At the Stillinger-Weber (force field) level, Cd₄ZnSe₄Te [R3m] shows a V/N of 27.7 A^3/atom.
According to GGA-PBEsol, BC8 Ge (-3% biaxial strain in the (111) plane) has a V/N of 20.2 A^3/atom. In experiments on unstrained Ge (Fd-3m), the volume is 22.64 Å³/atom (298 K, diffraction).
At the GGA-PBE level, Fe3Rh3AsP2 [Pm] shows a unit-cell parameter a of 6.089 angstrom, a cell parameter along the b axis of 3.545 angstrom, a c-axis lattice parameter of 6.125 angstrom, a theoretical density of 8.666 g/cc, an average nearest-neighbor distance ⟨dNN⟩ of 2.350 angstrom and a β (conventional cell) of 117.3 deg.
According to r²SCAN, 2H-Si₀.₅Ge₀.₅ (-1% uniaxial strain along [1-100]) has a lowest zone-center optical phonon frequency (negative if imaginary) of 76.77 1/cm.
At the GFN1-xTB (tight binding) level, ordered Si₀.₃₇₅Ge₀.₆₂₅ [P-43m] (-0.5% biaxial strain in the (001) plane) (remark: without LO-TO splitting) shows a highest optical phonon frequency at Γ of 330 1/cm.
At the PBE+U level, GdFe₄Zn₄Al₄ [I4/mmm] shows a largest on-site spin moment of 6.970 μ_B.
According to LDA, Cd₂AsCl [P-6m2] has a ΔHf of -0.30 eV/atom.
At the rVV10 level, Cu₂FeGeTe₄ [I-42m] (at 4 GPa) shows a total magnetic moment per atom of 0.38 μ_B/atom.
According to rSCAN, Ga3P2As [I-4m2] has a ΔHf of -0.49 eV/atom.
At the PET-OMAD-S+D3(BJ) (machine-learned potential) level, ordered MoS₀.₅Se₁.₅ [P-3m1] (P-3m1 order with 5% unlike pairs) shows a V/N of 18.1 A^3/atom.
At the SCC-DFTB (tight binding) level, C [Fd-3m] (+1% biaxial strain in the (001) plane, other dimensions held) shows an E(ε) − E(0) of 4.700 meV per atom and a mean biaxial stress (tension positive) of 13.06 GPa.
At the HSE06@PBE level, chalcopyrite CdSiAs₂ shows a calculated energy gap of 1.32 eV. Experimentally, it has a band gap of 1.6 eV.